First-principles data

theta-Al$_2$O$_3$ (C2/m, no. 12) by HSE06 => distance from aluminum to the closest atom in its first coordination shell 1.753 Å, maximum distance from Al to its first-shell neighbors 1.999 Å
Ir$_3$Fe (Pm$\bar{3}$m, no. 221), +2.25% [110] uniaxial strain by PBEsol => density 19.39 g/cm3, average nearest-neighbor distance ⟨d$_{NN}$⟩ 2.663 Å, distance from iridium to the closest atom in its first coordination shell 2.663 Å, maximum distance from Ir to its first-shell neighbors 2.725 Å, average strain perpendicular to the loading direction -0.516 %; vs measured: unstrained Ir3Fe (chengdeite, Pm-3m): density = 19.3 g/cm³ (X-ray density)
PtCo (P$\bar{3}$m1, no. 164) by PBEsol => average volume per atom 13.1 Å³ per atom; vs measured: PtCo (P4/mmm): volume = 13.34 Å³/atom (diffraction)
Ru$_2$CuAg$_3$ (Amm2, no. 38), biaxially strained by -1.5% in the (001) plane by PBEsol => calculated band-gap energy 0.00 eV
orthorhombic GeS (Pnma, no. 62) by PBE0-1/3 (remark: doubtful) => optical constant k at λ = 589 nm 0.000
Mo$_2$Ca$_2$NO$_5$ (P4/mmm, no. 123) by vdW-DF3-opt1 => average volume per atom 12.0 Å³ per atom
C6H8N2O2 (P21/c) by rVV10 (remark: without LO-TO splitting) => highest optical phonon frequency at Γ 3104 cm⁻¹
Tl$_6$Co$_5$Mn (Cmmm, no. 65), biaxially strained by +1% in the (001) plane by r2SCAN => net spin moment 0.94 μB/atom
eta-Ni$_3$Ti (P6$_3$/mmc, no. 194) by TPSS => DOS near E$_F$ (about ±0.4 eV) 0.301 states/eV per atom
PbHgSe$_2$ (P$\bar{4}$m2, no. 115) by RPA@r²SCAN => ΔE$_f$ -0.22 eV/atom
Ga$_2$Cu$_2$S$_3$Te (C2, no. 5) by MACE-MPA-0 (machine-learned potential) => isotropic shear modulus μ (Hill approximation) 25.81 GPa, Hill-averaged Young's modulus 67.89 GPa, ν$_H$ 0.315, polycrystalline P-wave velocity 4.474 km/s, isotropic aggregate V$_S$ 2.324 km/s, θ$_D$ from elastic constants 279.4 K
Au$_3$Cu$_3$Ag (I4mm, no. 107) by r²SCAN+SOC => DOS near E$_F$ (about ±0.2 eV) 0.276 states/eV per atom